| Crystal | Symmetry | System | Functional | Remark | Result | lab value |
|---|---|---|---|---|---|---|
| triclinic MgSnSb | P1 | neutral Mg_{Sn} (site 2 of 2), supercell size: 24 atoms | HSE06 | - | calculated gap between filled and empty levels 0.000 eV | - |
| ScCo2NiC | P4/mmm | neutral Ni vacancy, 30-atom cell | MGGAC | - | density of states within about 0.4 eV of the Fermi level 0.566 states/eV per atom | - |
| Cd2Sn2AsP3 | Fmm2 | - | MS-PBEl | - | volume 27 Å³ per atom | - |
| orthorhombic Cd2GeSe4 | Fmm2 | - | GAM | - | median energy of the optical transitions 4.742 eV | - |
| orthorhombic La3In2 (010) | Immm | 3.7 Å slab | mBEEF | - | work function 3.9 eV | - |
| monoclinic Na2MgZrSe4 | P2/m | - | HSE06 | - | mean electron effective mass 0.50 electron masses | - |
| stannite Cu2CdGeS4 (100) | - | 8.2 Å slab | LDA | doubtful: it includes the strain energy of another functional's geometry | surface energy 1.1 J/m² | - |
| rhombohedral Cu7Al (11-20) | R-3m | 5.2 Å slab | LDA | doubtful: it includes the strain energy of another functional's geometry | surface energy 1.8 J/m² | - |
| TaNbCN | P3m1 | neutral Nb vacancy (site 3 of 3), 48-atom cell | HSE12s | - | density of states within about 0.4 eV of the Fermi level 0.294 states/eV per atom | - |
| Mg4Ag5Bi | P4/mmm | - | PBEsol | - | bulk modulus 73 GPa | - |
| In2GaPSb2 | P3m1 | neutral Ga-on-P antisite, 24-atom cell, from the pure elements | LDA | doubtful: it includes the strain energy of another functional's geometry | formation energy 1.2 eV | - |
| orthorhombic Ta3W3Mo2 | Immm | - | PBEsol | - | volume 16 Å³ per atom | - |
| rhombohedral In4GaAl3Sb8 | R3m | Si_{In} (site 1 of 2), substituted fraction x = 1/8 | PET-MAD-S 1.6 (machine-learned potential) | - | substitution energy 1.0 eV | - |
| orthorhombic Au3Al2 | Pnma | - | LDA | - | density of states within about 0.4 eV of the Fermi level 0.234 states/eV per atom | - |
| rhombohedral Mn2ZnC (11-20) | R-3m | 4.2 Å slab | HSE06 | - | calculated band gap 0.0 eV | - |
| monoclinic GaAl2P2As | Cm | neutral Ga_{i}, supercell size: 36 atoms, reference: pure elements | MACE-MPA-0 (machine-learned potential) | - | formation energy 2.4 eV | - |
| cubic Cu3SbS4 | P-43m | - | PBEsol | - | bulk modulus 82 GPa | - |
| C54 TiSi2 | - | Ag_{Ti}, substituted fraction x = 1/12 | r2SCAN | - | density of states within about 0.4 eV of the Fermi level 0.341 states/eV per atom | - |
| YScSn | P4/nmm | - | SevenNet-0 (machine-learned potential) | - | formation energy -0.7 eV per atom | - |
| Ba3ZrCr2O9 | P-3m1 | neutral H interstitial, 30-atom cell | r2SCAN | doubtful: the cell's symmetry or starting geometry may have kept it from a lower structure | largest shift of a host atom 0.235 Å | - |
| rhombohedral Pt3Ni5 (11-20) | R3m | 4.0 Å slab | PBEsol | - | net magnetic moment 0.7 μB per atom | - |
| orthorhombic Ag2GeS3 (100) | Imm2 | 3.8 Å slab | WC | - | calculated smallest direct gap 1.825 eV | bulk Ag2GeS3 (Cmc21): smallest direct gap 2.13 eV (powder, UV-vis diffuse reflectance) |
| tetragonal SrY3Zn4 | P4/mmm | - | HSE06 | - | density of states within about 0.4 eV of the Fermi level 0.603 states/eV per atom | - |
| rhombohedral Sr4NiO6 | R-3c | - | DD-RSH-CAM | - | calculated widest gap near the Fermi level 4.196 eV; calculated gap between filled and empty levels 4.196 eV | - |
| Zn2SiO5 | Cm | Cu substituting for Zn, 1 in 8 | r2SCAN | - | net spin moment of the cell 1 μB; largest spin moment on one atom 0.646 μB | - |
| trigonal W2RuIr4Cu (11-20) | P3m1 | 6.8 Å slab | BLYP | doubtful: it includes the strain energy of another functional's geometry | surface energy 2.5 J/m² | - |
| V2MnSn2Si4 | C2 | - | PET-OMat-S (machine-learned potential) | - | volume 15 Å³ per atom | - |
| tetragonal La2Ag3CuSn4 | P-4m2 | neutral V_{Sn} (site 2 of 3), supercell size: 30 atoms, reference: pure elements | PET-OMAD-S (machine-learned potential) | - | formation energy 1.0 eV | - |
| Mg3HgS4 | Pmn21 | Bi substituting for Mg (site 2 of 2), 1 in 12 | PBEsol | - | net spin moment of the cell 1 μB; largest spin moment on one atom 0.266 μB | - |
| Pb4SnSSe4 | C2/m | - | PET-OMAD-S (machine-learned potential) | - | formation energy -0.5 eV per atom | - |
| orthorhombic MnV5Co8Ga2 | Amm2 | - | r2SCAN | - | volume 12 Å³ per atom | - |
| L12 Ni3Ge | - | Mo_{Ge}, 25% Mo doping | WC | - | density of states within about 0.4 eV of the Fermi level 0.710 states/eV per atom | - |